Simulation summary

| formula | symmetry | system | method | remark | net spin moment [μB per atom] | experiment |
|---|---|---|---|---|---|---|
| LiCr3O8 | Pnnm | +2% uniaxial strain along [001] | r2SCAN+rVV10 | not the ground state | 0.25 | - |
| hexagonal Sc$_3$TiO$_6$ | P$\bar{6}$2m | lattice parameters set to Y$_3$TiO$_6$ values | PBEsol | - | 0.04 | - |
| rhombohedral MnBi$_2$Se$_2$Te$_2$ | R3m | +2% equibiaxial strain in (0001) | PBE | - | 0.71 | - |
| monoclinic MgFeO$_2$ | C2/m | - | r2SCAN+rVV10 | not the ground state | 0.00 | - |
| monoclinic AgP$_2$VSe$_6$ | C2 | - | RPBE | - | 0.20 | saturation moment per atom 0.15 μB (isothermal magnetization) |
| cubic iron palladium | Pm$\bar{3}$m | - | PBE | not the ground state | 1.72 | Fe0.5Pd0.5 (alloy, Fm-3m): saturation moment per atom 1.586 μB |
| monoclinic MnFe$_2$ | C2/m | - | LDA | - | 0.00 | - |
| hexagonal cobalt monoselenide | P6$_3$/mmc | - | revPBE | doubtful | 0.15 | - |
| CoRhNiAl3 | P4mm | on the lattice of IrRhNiAl3 | PBEsol | - | 0.10 | - |
| MnBiGaTe4 | - | sheet | RPBE | - | 0.65 | - |
| tetragonal Fe$_6$Zn$_2$BN | P4/mmm | - | r2SCAN | - | 1.39 | - |
| HfVO4 | Pc | +2% biaxial strain in the (001) plane | PBEsol | - | 0.17 | - |